DFT results

## monoclinic ordered In0.5Ga0.5P (space group Cm, #8), at 2 gigapascals
r2SCAN results
calculated smallest direct gap: 1.718 eV
lab value: In0.5Ga0.5P (alloy, F-43m) at ambient pressure: band gap 1.98 eV

## tetragonal ordered SrZr0.5Hf0.5O3 (space group P4mm, #99)
PBEsol results
calculated band gap: 3.43 eV

## orthorhombic CrF10In2K (space group Pmma, #51)
r2SCAN results
largest spin moment on one atom: 2.880 μB

## WSSe (space group P3m1), +0.8% biaxial strain in the (0001) plane
GFN1-xTB (tight binding) results
calculated band gap: 1.16 eV
lab value: WSSe (P3m1): optical gap 1.89 eV (film, 1 layer, 4 K, reflectance contrast and photoluminescence)

## hexagonal MoRu6Ti (space group P-6m2, #187)
PBEsol results
volume: 13.8 Å³ per atom

## MgZnO2 (space group P-4m2)
AM05 results
volume: 12.0 Å³ per atom

## rhombohedral ordered Ga0.5Al1.5O3 (space group R-3, #148), -2% isotropic strain within the (0001) plane
PBEsol results
lowest optical phonon at the zone centre (negative if imaginary): 216.0 cm⁻¹
mean electronic relative permittivity: 3.329
long-wavelength refractive index (mean over directions): 1.825
birefringence (extraordinary less ordinary index): 0.038

## Pt2SSe3 (space group P-3m1), P-3m1 order with 12% unlike pairs
r2SCAN results
remark: doubtful: it includes the strain energy of another functional's geometry
formation energy: -0.41 eV per atom